Calculated properties

crystal & space group & case & theory & remark & result & observed \\
\hline
Ta2NbN3 & Cm & -1.6% biaxial strain in the (001) plane & MACE-MPA-0 (machine-learned potential) & - & energy relative to the unstrained cell 10.79 meV/atom; mean in-plane stress, positive in tension -10.16 GPa & - \\
Sr2TiSnO6 & P4/mmm & -0.5% uniaxial strain along [100] & SCAN & - & theoretical smallest direct gap 3.431 eV & - \\
ScTaB₂ & Pmn2₁ & +1.5% [010] uniaxial strain & PET-MAD-S 1.6 (machine-learned potential) & - & energy relative to the unstrained cell 2.666 meV/atom; uniaxial stress, positive in tension 4.695 GPa & - \\
MnNiO₂ & P2/m & - & LAK & - & largest spin moment on one atom 4.455 μB & - \\
ordered Sn₀.₅Si₀.₅O₂ & P2₁ & sheared by +0.75% between the [001] and [010] axes & DFT-PBEsol & doubtful & hole mass (harmonic mean over directions) 5.277 m_e & - \\
TaTi₂VO₈ & Pmmm & in the unit cell of TaTi₂NbO₈ & BLYP & - & density of states within about 0.4 eV of the Fermi level 0.402 states/eV per atom; spin polarisation near the Fermi level 66.49 %; largest spin moment on one atom 1.519 μB & - \\
CaSnO₃ & P4mm & - & MACE-MPA-0+D3(BJ) (machine-learned potential) & - & energy relative to the Pm-3m structure -30.00 meV/atom & - \\
orthorhombic-I ZrO2 & Pbca & - & DFT-PBEsol & - & formation energy -3.6 eV/atom & ZrO2 (phase not stated): formation enthalpy -1090 kJ/mol, or -3.78 eV/atom (298 K) \\
ordered HgSe₀.₈Te₀.₂ & I-4m2 & -2% [001] uniaxial strain & DFT-PBEsol & without LO-TO splitting & highest zone-center phonon 166 cm-1 & - \\
LaMnAsBi & I4/mmm & - & PET-OMat-S (machine-learned potential) & - & bulk modulus 60 GPa & - \\
YP & Fm-3m & - & DFT-PBEsol & - & density of states within about 0.2 eV of the Fermi level 0.114 states/eV per atom; shear modulus (Hill average) 61.98 GPa; Young's modulus (Hill average) 151.7 GPa; elastic constant C11 220.9 GPa; elastic constant C12 27.08 GPa; elastic constant C44 45.59 GPa & - \\
In₃AlGa₂P₃As₃ & P31m & (0001) in-plane biaxial strain of -1% & DFT-PBE & - & strain normal to the (0001) plane 0.451 % & - \\
Na₃VO₄ & I-42m & - & DFT (LDA) & - & electron effective mass 2.03 m_e & - \\
Pt & - & P = 6 GPa & DFT-PBEsol & - & density of states within about 0.2 eV of the Fermi level 1.729 states/eV per atom; mean Fermi velocity 4.442 10⁵ m/s & - \\
GaAlBN₃ & P3m1 & P = 3 GPa & GLLB-SC & - & theoretical smallest direct gap 5.026 eV & - \\
InNbO₄ & Cmmm & - & DFT-PBEsol & - & volume 12 Å³/atom & InNbO4 (P2/c): volume 11.96 Å³/atom (diffraction) \\
InAl₂As₃ & C222 & - & HSE06@PBE & - & theoretical band gap 1.8 eV & - \\
Mn2W2O7 & C2/m & - & DFT-r2SCAN & - & largest spin moment on one atom 4.510 μB & - \\
Ba₂PbGeF₁₂ & C2/m & - & HSE06@PBE & - & theoretical smallest direct gap 5.541 eV & - \\
orthorhombic perovskite KNbO₃ & - & relaxed from orthorhombic Amm2 & MACE-MPA-0 (machine-learned potential) & - & volume 14 Å³/atom & volume 12.94 Å³/atom (diffraction) \\
TiMoCo4 & F-43m & +1.5% uniaxial strain along [111], other dimensions held & DFT-PBEsol & - & mean distance to the nearest neighbour 2.448 Å; shortest distance from Co to its first shell of neighbours 2.307 Å; longest distance from Co to its first shell of neighbours 2.348 Å & - \\
Al₂GeSiO₇ & Cm & (001) in-plane biaxial strain of +1% & rev-vdW-DF2 & - & electron effective mass 0.43 m_e & - \\
ZnSiO₃ & R32 & - & MACE-MPA-0 (machine-learned potential) & - & bulk modulus 205 GPa & ZnSiO3 (ilmenite): bulk modulus 216 GPa (K' assumed 4, static compression XRD) \\
SrCaTi2O6 & P4mm & +1.2% biaxial strain in the (001) plane & DFT-PBEsol & doubtful & hole mass (harmonic mean over directions) 1.360 m_e & - \\
SnGeO2 & Cm & - & DFT (LDA) & - & electron effective mass 0.34 m_e & - \\
RhCu & P-6m2 & (0001) in-plane biaxial strain of -2% & SCAN & - & volume 12 Å³/atom & - \\
ordered InTe₀.₅Se₀.₅ & P-6m2 & (0001) in-plane biaxial strain of +4.5% & r²SCAN+D3(BJ) & - & theoretical band gap 0.0 eV & - \\
CrNiAs & P-62m & +2.25% shear strain between [11-20] and [1-100] & DFT-PBEsol & - & magnetic moment 0.9 μB/atom & CrNiAs (P-62m): net moment 0.37 μB/atom (at 4.2 K, from magnetisation, by an Arrott plot, on a polycrystal) \\
Cr & Im-3m & - & DFT-PBE & doubtful & density of states within about 0.2 eV of the Fermi level 0.709 states/eV per atom; mean Fermi velocity 5.225 10⁵ m/s; shear modulus (Hill average) 126.5 GPa; Young's modulus (Hill average) 326.6 GPa; elastic constant C11 496.3 GPa; elastic constant C12 142.7 GPa & shear modulus 115.4 GPa, Young's modulus 290 GPa (bcc, 293 K), C11 350 GPa (single crystal, 293 K), C12 67.8 GPa (bcc, single crystal, 298 K, adiabatic) \\
AuScZn2 & Fm-3m & - & DFT-r2SCAN & - & density of states within about 0.2 eV of the Fermi level 0.293 states/eV per atom; mean Fermi velocity 6.843 10⁵ m/s & - \\
HfNbC2 & P4/mmm & - & DFT-PBE & - & density of states within about 0.2 eV of the Fermi level 0.304 states/eV per atom; mean Fermi velocity 6.986 10⁵ m/s; shear modulus (Hill average) 194.3 GPa; Young's modulus (Hill average) 469.0 GPa; elastic constant C11 513.6 GPa; elastic constant C12 167.3 GPa & - \\
gamma-CuI & F-43m & - & DFT-PBE & - & lattice constant a 6.079 Å; density 5.630 g/cm³; mean distance to the nearest neighbour 2.632 Å & a = 6.04 Å (cF8), density 5.62 g/cm³ (288 to 298 K) \\